Within GGA-PBEsol, PtHfSi (Pnma, orthorhombic) is found to have a longest Hf bond length in the first coordination shell of 3.440 Å.

Within GGA-PBE, zinc-blende AgCl (+3% strain along [110], no Poisson relaxation) is found to have a static dielectric constant ε0 of 8. Measurements on unstrained AgCl (rock salt (B1), Fm-3m) find a static permittivity of 12.3 (at 1 MHz).

BaSrZrTiO6 (Pmm2) was studied in GGA-PBEsol (remark: doubtful), where its reciprocal of the direction-averaged inverse hole effective mass equals 1.409 m₀.

Within GGA-PBEsol, CrS₂ (Fd3̄m, cubic) (initial symmetry R3̄m) is found to have a density of states N(E) averaged over approximately EF ± 0.4 eV of 0.683 states/eV per atom, a spin polarization near the Fermi level of 79.28 % and a maximum atom-resolved spin moment of 2.190 μB.

Within GGA-PBE, ZrNb3O8 (Pmm2) is found to have a crystallographic density Dx of 3.604 g/cm^3, an average distance from each atom to its closest neighbor of 1.948 Å, an a of 4.125 Å, a unit-cell parameter b of 6.620 Å, a c of 8.402 Å and a mean bond length between the Nb site and its 5 nearest neighbours of 1.998 Å.

As₂O₃ (Fdd2, orthorhombic) was studied in GGA-PBEsol, where its reciprocal of the direction-averaged inverse hole effective mass equals 1.324 m₀.

Y₂NF₂Br (P6̄m2, hexagonal) was studied in GGA-PBEsol, where its E_f equals -3.1 eV/atom.

Within rSCAN, Ti₂ZrPb₃O₉ (Pm, monoclinic) (remark: doubtful) is found to have a conduction-band effective mass of 1.09 m₀.

Within PBE+D3, GeSiO4 (Cmmm) (at 6 GPa) is found to have a computed lowest direct bandgap of 3.421 eV.

Within GGA-PBE, 4H-ZnS is found to have a reciprocal of the direction-averaged inverse hole effective mass of 0.399 m₀. As measured, ZnS (phase not stated) has a hole mass of 0.58 m_e.

Ruddlesden-Popper SnSr₂O₄ (I4/mmm, tetragonal) ((100) biaxial strain, ε = +2.4%) was studied in WC, where its computed lowest direct bandgap equals 2.854 eV. In the lab, unstrained SnSr2O4 (Cmce) shows an optical gap of 4.6 eV (roughly, at an unstated temperature, by optical absorption).

Within RPBE, ordered Hf₀.₂₅Ti₀.₇₅Si (Pmc2₁, orthorhombic) is found to have a density of states N(E) averaged over approximately EF ± 0.4 eV of 0.390 states/eV per atom.

Within GGA-PBEsol, ordered MoS₀.₅Se₁.₅ (P6̄m2, hexagonal) is found to have a reciprocal of the direction-averaged inverse hole effective mass of 1.045 m₀.

SnNi₂ (P6₃/mmc, hexagonal) was studied in PET-OMat-S (machine-learned potential), where its C44 equals 24.44 GPa, its νH equals 0.380, its aggregate compressional wave velocity VP equals 4.661 km s⁻¹, its polycrystalline transverse sound velocity equals 2.054 km s⁻¹ and its Debye characteristic temperature from elastic data equals 286.5 K.

Within GGA-PBE, Sn₄Pb₄CuAu (C2, monoclinic) is found to have a volume per atom of 27 Å³/atom.

Within rev-vdW-DF2, HfSe2 (P-3m1) (on the lattice of HfS2) is found to have a K0 of 76 GPa.

Within PET-OMat-S (machine-learned potential), ordered ZnS₀.₈Se₀.₂ (R3m, rhombohedral) (+2% strain applied along the [0001] axis) is found to have a strain energy per atom of 2.805 meV atom⁻¹ and a tension-positive uniaxial stress of 2.172 GPa.

Within PET-OMAD-S+D3(BJ) (machine-learned potential), Hg3S2Se (C2) (+2% biaxial strain in the (001) plane) is found to have a volume per atom of 23 Å³/atom.

Within rev-vdW-DF2, GeSc₄Te₇ (P3̄m1, trigonal) is found to have a reciprocal of the direction-averaged inverse hole effective mass of 0.349 m₀.

Within GGA-PBE, PtTi₃Si₄ (Pm, monoclinic) ((010) biaxial strain, ε = +1.5%) is found to have a longest Pt bond length in the first coordination shell of 2.924 Å and a relative change in the (010) interplanar spacing of -1.308 %.

Within PET-OMat-S (machine-learned potential), InLi₂Sb (P4/mmm, tetragonal) ((001) biaxial strain, ε = +1.6%) is found to have a strain energy per atom of 2.060 meV atom⁻¹ and a direction-averaged in-plane stress σip (positive for tension) of 0.786 GPa.

Within PBE+U, V₃Ba₂KO₁₀ (P4/mmm, tetragonal) is found to have a volume per atom of 14 Å³/atom.

Within GGA-PBEsol, SnAg₃P₇ (P2₁/m, monoclinic) ((001) in-plane biaxial strain of +3%, no out-of-plane cell relaxation) is found to have a computed band-gap energy of 0.5 eV.

α-Si₃N₄ (+0.5% strain applied along the [11̄00] axis) was studied in GGA-PBEsol, where its computed lowest direct bandgap equals 4.556 eV. Measurements on unstrained Si3N4 (P31c) find an optical gap of 5.6 eV (powder, diffuse reflectance edge).